Calculated properties

tetragonal Zn₅Cu₄Ag in P4/mmm, tetragonal was studied in r2SCAN, where its mean atomic volume equals 13.1 Å3/atom.
orthorhombic SnAu₃La₃Mg₂ in Amm2, orthorhombic was studied in r2SCAN, where its mean atomic volume equals 25.3 Å3/atom.
Within PBEsol, Ba2SnTe3 in C2/c is found to have a mean atomic volume of 38.9 Å3/atom.
Within WC, Mg2Hg3SSe4 in Cm is found to have a mean atomic volume of 27.1 Å3/atom.
Measurements on BaPtGe (P213) find a volume of 25.59 Å³/atom (diffraction). Within r2SCAN, BaPtGe in P213 is found to have a mean atomic volume of 26.1 Å3/atom.
Within vdW-DF3-opt1, monoclinic Pd₂TeSeO₆ in Cm, monoclinic is found to have a mean atomic volume of 14.0 Å3/atom.
monoclinic LiH₃SO in C2/m, monoclinic was studied in r²SCAN+D3(BJ), where its mean atomic volume equals 11.0 Å3/atom.
InGa7 in I4/mmm was studied in r2SCAN, where its mean atomic volume equals 19.1 Å3/atom.
Within r2SCAN, tetragonal Au₆NiPd in I4/mmm, tetragonal is found to have a mean atomic volume of 16.3 Å3/atom.
trigonal ZrTaCSn in P-3m1, trigonal was studied in r²SCAN+D3(BJ), where its mean atomic volume equals 16.6 Å3/atom.
orthorhombic Ge₃C in Imm2, orthorhombic was studied in TPSS, where its mean atomic volume equals 17.6 Å3/atom.
Within MACE-MPA-0 (machine-learned potential), La6PdIn2 in P-62m is found to have a mean atomic volume of 31.8 Å3/atom.
Within r2SCAN, monoclinic Ti₄C₂SnPb in P2/m, monoclinic is found to have a mean atomic volume of 15.4 Å3/atom.
tetragonal AlRbF₂Cl₂ in P4/mmm, tetragonal was studied in LDA, where its mean atomic volume equals 18.2 Å3/atom.
Within PET-OMat-S+D3(BJ) (machine-learned potential), orthorhombic AuRbCsP in Ama2, orthorhombic is found to have a mean atomic volume of 32.4 Å3/atom.
monoclinic Pd₅Mn in C2/m, monoclinic was studied in HSE06 (remark: not the ground state), where its mean atomic volume equals 15.1 Å3/atom.
Within PBEsol, monoclinic W₂V₂BC₃ in Cm, monoclinic is found to have a mean atomic volume of 9.4 Å3/atom.
Within PBEsol, orthorhombic La₂SeSO₂ in Cmc2₁, orthorhombic is found to have a mean atomic volume of 19.5 Å3/atom.
hexagonal CoTiGe in P6₃mc, hexagonal was studied in r2SCAN, where its mean atomic volume equals 13.8 Å3/atom.
Within PBEsol, orthorhombic Sc₅SbAs₃S in Imm2, orthorhombic is found to have a mean atomic volume of 20.3 Å3/atom.
Within r2SCAN, monoclinic Cu₆Sc₂Ge in C2/m, monoclinic is found to have a mean atomic volume of 14.3 Å3/atom.
Within r2SCAN, trigonal Al₂CuRu₃ in P-3m1, trigonal is found to have a mean atomic volume of 13.1 Å3/atom.
orthorhombic CuCa₄Se₅ in Immm, orthorhombic was studied in PBEsol, where its mean atomic volume equals 23.7 Å3/atom.
orthorhombic MoTi₂Ge₆ in C222, orthorhombic was studied in r2SCAN, where its mean atomic volume equals 15.5 Å3/atom.
Within r2SCAN, InGa5Al2P2As6 in Fmm2 is found to have a mean atomic volume of 22.8 Å3/atom.
orthorhombic PdSrSi₃ in Fmm2, orthorhombic was studied in PET-MAD-S 1.6 (machine-learned potential), where its mean atomic volume equals 18.6 Å3/atom.
Within SevenNet-l3i5 (machine-learned potential), monoclinic Ni₂Co₂Ru in C2/m, monoclinic is found to have a mean atomic volume of 11.4 Å3/atom.
2H-tungsten(IV) telluride in P6₃/mmc, hexagonal was studied in rev-vdW-DF2, where its mean atomic volume equals 25.5 Å3/atom.
Within PET-OMAD-S (machine-learned potential), Y6P2SbAs3 in Cm is found to have a mean atomic volume of 23.9 Å3/atom.
Within SevenNet-0 (machine-learned potential), Cd2Pb2PAs3 in C2 is found to have a mean atomic volume of 30.5 Å3/atom.
Ba2MgAu in P4/mmm was studied in PBEsol, where its mean atomic volume equals 34.4 Å3/atom.
monoclinic InAl₃Mg₂Te₈ in Pm, monoclinic was studied in HSE06, where its mean atomic volume equals 33.5 Å3/atom.